Simulation summary

Al2 Ca1 S3 (C2/m) by DFT (r2SCAN) → volume 24.6 Å³/atom
Ca1 In2 N4 Sn1 (Pmn2$_{1}$) by DFT (r2SCAN) → volume 16.1 Å³/atom
KAuBiBr (P-3m1) by optB86b-vdW → volume 41.6 Å³/atom
I1 K1 O3 (R3c) by DFT (r2SCAN) → volume 17.8 Å³/atom [measured: I1 K1 O3 (P1): volume = 17.78 Å³/atom (diffraction)]